## galena (PbS)
PBEsol results
V/N: 25.6 Å^3/atom
expt.: volume 25.86 Å³/atom (120 K, diffraction)

## TiAg3F7 [Cm]
HSE06 results
theoretical band gap: 2.90 eV

## C2H6Hg2O6Se2 [C2/c], at 6 GPa
rVV10 results
electron effective mass: 0.44 m₀

## GaTiCl6 [R-3]
LDA results
V/N: 20.1 Å^3/atom

## NiPtCoSi3 [Pmm2], -0.5% biaxial strain in the (100) plane
PBEsol results
V/N: 13.4 Å^3/atom

## Mg2PbCl6 [P-31m], +1.5% biaxial strain in the (0001) plane
HSE06 results
V/N: 25.7 Å^3/atom

## SnCdCl6 [P312]
PBEsol results
V/N: 24.2 Å^3/atom

## SnTi4S10 [C2/m], +3.6% biaxial strain in the (001) plane, other dimensions held
HSE06+D3 results
theoretical E_g^dir: 1.233 eV
total energy per atom referenced to zero strain: 13.64 meV atom⁻¹
average in-plane normal stress (+ tensile, − compressive): 3.038 GPa